Computed values

LuCuTe2 (P3m1, No. 156) by r²SCAN → formation energy per atom -1.0 eV/atom
CoSiP (Pmn21) by r²SCAN → formation energy per atom -0.3 eV/atom
LaCoGe (P4/nmm, No. 129) by r²SCAN → formation energy per atom -0.6 eV/atom
CaLaAg (Pnma, No. 62) by r²SCAN → formation energy per atom -0.2 eV/atom
tetragonal PbTiO3 (P4mm) by r²SCAN → formation energy per atom -2.5 eV/atom; vs observed: formation enthalpy = -1191 kJ/mol, or -2.468 eV/atom (single crystal, 298 K, Knudsen effusion mass spectrometry with DSC heat capacities)
Ag3Al2Te4I (P1, No. 1) by r2SCANh → formation energy per atom -0.4 eV/atom
RbZn4Bi3 (R-3m, No. 166) by GGA-PBE → formation energy per atom 0.0 eV/atom
Gd2S3 (Pnma, No. 62) by r²SCAN → formation energy per atom -2.4 eV/atom
Ba2Hg2O3I2 (P-1, No. 2) by LDA → formation energy per atom -1.6 eV/atom
SrMg5N4 (R3m) by r²SCAN → formation energy per atom -0.8 eV/atom
U3Rh2HgZn3 (P-62m, No. 189) by r²SCAN → formation energy per atom -0.3 eV/atom
Li3EuCu5 (R-3m, No. 166) by r²SCAN → formation energy per atom 0.0 eV/atom